Calculated properties

According to PBEsol+SOC, L12 Pt3Al (keeping the Pt3In lattice) has a density of states within about 0.2 eV of the Fermi energy of 0.710 states/eV per atom and an average Fermi velocity of 3.315 10⁵ m/s.

According to PET-OMAD-S (machine-learned potential), SnGeSi2O8 (#1) (+2.4% (001) biaxial strain) has an atomic volume of 16.0 Å^3/atom.

According to SevenNet-l3i5 (machine-learned potential), ordered InP0.25Sb0.75 (#115) (keeping the In4AsSb3 lattice) (remark: without LO-TO splitting) has a highest Γ-point phonon frequency of 291 1/cm.

According to MS2, LuFe6Ge3Si3 (#187) (uniaxial strain ε = +2.4% along [0001]) has a computed energy band gap of 0.00 eV.

According to DFT-PBEsol, Mo (#229) has a density of states within about 0.2 eV of the Fermi energy of 0.629 states/eV per atom and an average Fermi velocity of 7.711 10⁵ m/s.

At the DFT-PBEsol level, Cr2Te3 (#163) (+3% (0001) biaxial strain) shows a magnetic moment of 1.21 Bohr magnetons per atom. When unstrained Cr2Te3 (P-31c) is measured, the net moment is 0.8 μB/atom (from magnetisation measurements).

At the RPBE level, ordered AlAs0.25Sb0.75 (#8) (+1.5% (010) biaxial strain) shows a directional harmonic mean hole mass ⟨1/mh*⟩⁻¹ of 0.184 m_0.

According to DFT-PBEsol, Fe2Pt3Ni3 (#25) has a heat of formation of -0.15 eV per atom.

At the PET-OMat-S (machine-learned potential) level, Ni2AuIn3 (#65) (uniaxial strain ε = -1% along [010]) shows an atomic volume of 19.2 Å^3/atom.

According to AM05, ThCoSn4 (#63) (keeping the ThCoGa4 lattice) has a density of states within about 0.4 eV of the Fermi energy of 0.504 states/eV per atom.

At the DFT-PBEsol level, ZrNb2IrSi4 (#6) shows a heat of formation of -0.61 eV per atom.

At the DFT-PBE level, CaMgAsBr (#25) (remark: doubtful: differences from other cells or methods may come from unequal k-meshes, smearings or other settings) shows a mean high-frequency relative permittivity of 5.227 and a directionally averaged long-wavelength refractive index of 2.286.